Computed values

* w-aluminum nitride: GGA-PBEsol compression modulus 202 GPa; vs measured: bulk modulus 210 GPa (wurtzite, derived from measured elastic constants)
* BaPbSn2O6 (I4mm): GGA-PBEsol (remark: doubtful) hole effective mass (harmonic mean over directions) 1.189 mₑ
* trigonal CsRbZrF₆ (P3̄m1, #164), 100% unlike-species pairs, P3̄m1 ordering: r²SCAN (remark: doubtful: it includes the strain energy of another functional's geometry) energy relative to the P3m1 ordering -0.040 meV per atom
* CaMgV2O6 (Cmcm): PBE+U ΔEf -2.73 eV per atom
* β-cobalt, at p = 20 GPa: r²SCAN DOS within ~0.2 eV of EF 0.712 states/eV per atom, average Fermi velocity 5.135 10⁵ m/s, DOS spin polarization near EF -66.86 %, maximum site-projected spin moment 1.819 μ_B; vs measured: Co (cubic close-packed (fcc), nanocrystalline, Fm-3m): ordered moment 1.8 μB (film, 21.6 nm, for Co, 300 K, SQUID magnetometry)
* hexagonal lithium phosphide, +1% (112̄0) biaxial strain: GGA-PBE min. optical phonon freq. at Γ (imag. as negative) 124.4 cm-1
* Ge₄SSeTe₂, sheet, biaxial strain ε∥ = +3%: LDA ionization potential (IP) 4.69 eV
* hexagonal TaNbC₂ (P6̄, #174), +1.5% [0001] uniaxial strain: GGA-PBE volume 12.2 A^3/atom